DFT results

Q: What does PET-OMAD-S (machine-learned potential) give for ordered Al0.25Ga0.75P [P-43m, no. 215]?
A: The volume is 20.2 A^3/atom.

Task: estimate the MACE-MPA-0 (machine-learned potential) result for L12 Fe3Ga (under biaxial strain of -0.75% in the (001) plane).
Answer: volume 12.2 A^3/atom
In the lab, unstrained Fe3Ga (Pm-3m) shows a volume of 12.45 Å³/atom (diffraction).

Q: What does PET-MAD-S 1.6 (machine-learned potential) give for W2MoO9 [P4/mmm]?
A: The volume is 13.7 A^3/atom.

Task: estimate the PBE result for A15 Nb3Ga [Pm-3n, no. 223] (-3% strain applied along the [001] axis).
Answer: volume 17.1 A^3/atom
In the lab, unstrained Nb3Ga (Pm-3n) shows a volume of 17.21 Å³/atom (diffraction).

Q: What does RPBE give for HfSiC2 [P-4m2, no. 115]?
A: The volume is 13.5 A^3/atom.

Task: estimate the MACE-MPA-0 (machine-learned potential) result for ZrMoN2 [P-6m2, no. 187] (under biaxial strain of +1% in the (0001) plane).
Answer: volume 11.4 A^3/atom

Q: What does PBEsol give for rocksalt strontium oxide?
A: The volume is 16.9 A^3/atom.
Experiment gives it a volume of 14.99 Å³/atom (diffraction).

Q: What does rVV10 give for MgGe2PbO5 [P3m1, no. 156]?
A: The volume is 15.1 A^3/atom.

Q: What does LDA give for ordered W0.5Mo0.5SSe [P-6m2, no. 187] (under biaxial strain of -1.5% in the (0001) plane)?
A: The volume is 17.7 A^3/atom.

Q: What does PBE give for cuprite (cuprous oxide) (under biaxial strain of +0.8% in the (110) plane)?
A: The volume is 13.4 A^3/atom.
Measurements on unstrained Cu2O (Pn-3m) find a volume of 12.96 Å³/atom (diffraction).

Q: What does PET-OMAD-S+D3(BJ) (machine-learned potential) give for CdZnTeSe [R3m]?
A: The volume is 27.1 A^3/atom.

Task: estimate the PET-OMat-S (machine-learned potential) result for NbAl [P-6m2, no. 187].
Answer: volume 17.5 A^3/atom